DFT results

Task: estimate the optB88-vdW result for Na2O (Pn-3m).
Answer: C11 25.77 GPa, C12 32.89 GPa and C44 13.46 GPa

Q: What does RPBE give for cubic perovskite BZO ((001) in-plane biaxial strain of +3%, no out-of-plane cell relaxation)?
A: The theoretical electronic band gap is 2.95 eV.
In experiments on unstrained BaZrO3 (cubic perovskite, Pm-3m), the band gap is 4.74 eV (UV-visible transmittance).

Q: What does rev-vdW-DF2 give for PbMnTiO4 (I4mm)?
A: The total magnetic moment per atom is 0.43 μB per atom.

Task: estimate the rev-vdW-DF2 result for Sn2BiTaO6 (Pmm2) (remark: doubtful).
Answer: hole effective mass (harmonic mean over directions) 2.090 m_e

Q: What does GGA-PBEsol give for YInGa2O6 (R3) (remark: doubtful)?
A: The hole effective mass (harmonic mean over directions) is 3.123 m_e.

Task: estimate the PBE0@PBE result for Sr2ZrSnO6 (P4/mmm).
Answer: theoretical electronic band gap 4.71 eV

Q: What does PBE+D3(BJ) give for WSSe (Cm) (+3% uniaxial strain along [010], other dimensions held)?
A: The hole effective mass (harmonic mean over directions) is 0.700 m_e, the energy difference ΔE with respect to the unstrained lattice is 10.91 meV atom⁻¹ and the uniaxial stress (+ tensile, − compressive) is 5.985 GPa.

Task: estimate the GGA-PBEsol result for CdZnPbGeO6 (R3).
Answer: volume 11.9 Å^3/atom

Q: What does PET-OMAD-S (machine-learned potential) give for Hf2ZrBC2 (P3m1) (+1% axial strain in the [0001] direction)?
A: The volume is 13.0 Å^3/atom.

Task: estimate the PBE+U result for LaAgCrO4 (P4/nmm).
Answer: ΔE_f -2.25 eV/atom

Task: estimate the DFT-LDA result for Mn6AgZnN2 (P4/mmm) (+2% axial strain in the [110] direction).
Answer: mean transverse strain ε_trans -0.606 %

Task: estimate the GGA-PBE result for ordered Hf0.5Zr0.5O2 (Pmmn) (at 1.5 gigapascals).
Answer: conduction-band effective mass 0.91 m_e

Q: What does PBE+U give for CaFe2Ta2O9 (Cmc21)?
A: The lattice parameter a is 24.34 Å, the unit cell dimension b is 5.492 Å and the length of lattice vector c is 5.467 Å.

Q: What does GGA-PBE give for trirutile-type nickel tantalate (FM state)?
A: The largest on-site spin moment is 1.540 μB.
Measurements on NiTa2O6 (P42/mnm) find an ordered moment of 1.6 μB (for Ni, 1.5 K, neutron powder diffraction).

Q: What does DFT-LDA give for ordered YSc0.5In0.5N2 (C2/m)?
A: The conduction-band effective mass is 0.37 m_e.

Task: estimate the PBE+U result for rutile zinc difluoride (P42/mnm) (remark: without LO-TO splitting).
Answer: highest optical phonon frequency at Γ 493 cm⁻¹
Experimentally, it has a highest zone-centre phonon of 522 cm⁻¹ (rutile, single crystal, B2g mode).

Task: estimate the GGA-PBEsol result for TiGeO4 (Cmmm).
Answer: Hill shear modulus 122.1 GPa, Young's modulus (Voigt–Reuss–Hill average) 312.0 GPa, Poisson's ratio (Voigt–Reuss–Hill average) 0.278, polycrystalline P-wave velocity 8.800 km s⁻¹ and transverse elastic wave velocity in the polycrystal 4.883 km s⁻¹

Task: estimate the GGA-PBEsol result for ordered In0.75Ga0.25P (P-43m) (biaxially strained by -1% in the (001) plane).
Answer: mass density 4.703 g cm⁻³, mean nearest-neighbor separation 2.435 Å, minimum first-shell coordination distance d_min of P 2.379 Å, longest P–neighbour distance in the first coordination sphere 2.529 Å and strain component in the direction normal to (001) 1.044 %

Q: What does r²SCAN give for Al2CoCu (P4/mmm) (remark: without LO-TO splitting)?
A: The highest optical phonon frequency at Γ is 369 cm⁻¹.

Task: estimate the SCAN result for fcc ruthenium metal.
Answer: volume 13.4 Å^3/atom
Experiment gives Ru (P63/mmc) a volume of 13.55 Å³/atom (diffraction).

Q: What does DFT-LDA give for ZnTe (F-43m)?
A: The volume is 27.0 Å^3/atom.
Experimentally, it has a volume of 28.22 Å³/atom (diffraction).

Q: What does GGA-PBEsol give for ordered CdSe0.25S0.75 (P-43m)?
A: The hole effective mass (harmonic mean over directions) is 0.235 m_e.

Q: What does rigid-ion Morse (force field) give for Ba2Zr2Ti3O12 (R-3) (+1.5% uniaxial strain along [11-20])?
A: The energy difference ΔE with respect to the unstrained lattice is 1.237 meV atom⁻¹ and the uniaxial stress (+ tensile, − compressive) is 1.903 GPa.

Q: What does r²SCAN+rVV10 give for CuAu-ordered AgInSe2 (P-4m2)?
A: The volume is 27.6 Å^3/atom.
In experiments on AgInSe2 (I-42d), the volume is 27.27 Å³/atom (diffraction).